Calculated properties

- Ta3Te (tantalum telluride) (P21/m, no. 11): r2SCAN meta-GGA volume 23 Å³ per atom
- ZnO (Pm-3n): r2SCAN meta-GGA volume 14 Å³ per atom [measured: ZnO (P63mc): volume = 11.90 Å³/atom (293 K, diffraction)]
- Ti10NbW2MoN14 (P1, no. 1): r2SCAN meta-GGA G-modulus 149 GPa, elastic modulus (E) 384 GPa
- MnAlSi2 (Cmcm): r2SCAN meta-GGA (remark: the magnetic order is undecided) site magnetic moment (max.) 2.31 Bohr magnetons, J_s 0.42 T, spin polarization ratio at the Fermi energy (absolute value) 9 %, min(E_non-FM) − E_FM 0.0 meV per magnetic atom
- SnSF2 (P3m1): r²SCAN+rVV10 net magnetization 0.0 Bohr magnetons per atom
- suredaite (PbSnS3), start: r²SCAN: derived from DFT (r²SCAN) r2SCAN mean-field band gap underlying one-shot GW 1.21 eV
- NaNi2In3O7 (sodium nickel indium oxide) (R-3m, no. 166): r²SCAN+U site magnetic moment (max.) 1.46 Bohr magnetons, J_s 0.00 T, spin polarization ratio at the Fermi energy (absolute value) 0.00 %, min(E_non-FM) − E_FM -101.5 meV per magnetic atom
- Au(NO3)3 (Fmm2), no spin: r²SCAN+rVV10 E_form -0.2 eV atom⁻¹
- L12 Ni3Ge (Pm-3m): DFT (PBEsol) logarithmically averaged phonon energy ħω_log 16.2 meV, λ_ep⟨(ħω)²⟩ 43 meV²
- Fe2Pd6B (iron palladium boride) (Fm-3m, no. 225): r2SCAN meta-GGA site magnetic moment (max.) 3.59 Bohr magnetons, J_s 0.00 T, spin polarization ratio at the Fermi energy (absolute value) 0.00 %, min(E_non-FM) − E_FM -94 meV per magnetic atom
- MgZn4Te5 (magnesium zinc telluride) (R3m, no. 160): HSE06+D3 calculated lowest direct bandgap 2.44 eV, density 5.40 g cm⁻³, energy above the convex hull of competing phases 24 meV atom⁻¹
- BaAl2O3(TeO3) (Pm, no. 6): r2SCAN meta-GGA volume 15 Å³ per atom
- YCo2NiZn2 intermetallic (Cmmm, no. 65), (100)-oriented surface: r2SCAN meta-GGA specific surface energy 1.6 J/m^2
- LiAlO2 (lithium aluminium oxide) (I-42d, no. 122): the relaxation of a second structure type (r²SCAN+rVV10) DFT band gap change on transformation to the α-NaFeO2-type structure 1.60 eV, volume difference of the α-NaFeO2-type polymorph relative to the original structure -20.5 %
- Sc3O4 (scandium oxide) (P21/c, no. 14): r2SCAN meta-GGA E_form -3.6 eV atom⁻¹
- Li6Ni2CuN3 (lithium nickel copper nitride) (P-3m1, no. 164), double counting: fixed, bands: r2scan, kelvin: 300: r²SCAN+DMFT at 300 K with a fixed double counting, paramagnetic paramagnetic DMFT band gap 0.0 eV, DMFT long-time local moment along one axis in the paramagnetic state, maximum over sites 0.29 Bohr magnetons, largest instantaneous local magnetic moment along one axis from DMFT 1.07 Bohr magnetons
- Co5Al2Te3 (cobalt aluminum telluride) (P63mc, no. 186): r²SCAN+rVV10 density 7.25 g cm⁻³, energy above the convex hull of competing phases 75 meV atom⁻¹, cohesion energy 4.22 eV atom⁻¹, N(E_F) 0.42 per eV per atom
- LiNb24O24 (lithium niobium oxide) (Pm-3m, no. 221), spin polarization neglected: r2SCAN meta-GGA E_form -2.2 eV atom⁻¹
- monoclinic wolframite-type cupric tungstate: r²SCAN+U+rVV10 net magnetization 0.0 Bohr magnetons per atom
- SrMo2SnAs6 (strontium molybdenum tin arsenide) (P1, no. 1): r2SCAN meta-GGA volume 21 Å³ per atom
- Y6Co3Ni (Cm): r2SCAN meta-GGA volume 23 Å³ per atom
- CuInZrTe4 (copper indium zirconium telluride) (P2/m, no. 10): r²SCAN+rVV10 E_form -0.6 eV atom⁻¹
- Co4Pd5 intermetallic (I4/mmm, no. 139): r2SCAN meta-GGA E_form 0.0 eV atom⁻¹
- FeGa (P4/mmm): r2SCAN meta-GGA density 8.10 g cm⁻³, energy above the convex hull of competing phases 17 meV atom⁻¹, cohesion energy 3.85 eV atom⁻¹, N(E_F) 0.21 per eV per atom